Simulation summary

At the DFT-HSE06 level, rhombohedral In(OH)3 (indium hydroxide) in R-3 shows a calculated direct band gap of 4.81 eV and a calculated band gap including spin-orbit coupling of 4.68 eV. In the lab, In(OH)3 (Im-3) shows a band gap of 5.15 eV. In the lab, In(OH)3 (cubic, Im-3) shows a band gap of 4.99 eV (powder, UV-vis diffuse reflectance).
According to r2SCAN+rVV10, trigonal ScAg3GaBi3 in P3m1 has an atomic volume of 24.0 Å³ per atom.
According to DFT-r2SCAN, W2FeSn in I4/mmm has a formation energy per atom of 0.29 eV/atom.
According to DFT-r2SCAN, trigonal WRe3C2 in P3m1 has a density of 18.07 g/cm^3, an energy above the convex hull of competing phases of 61 meV per atom, a cohesive energy of the solid of 7.68 eV/atom and a density of states at the Fermi energy of 0.33 per eV per atom.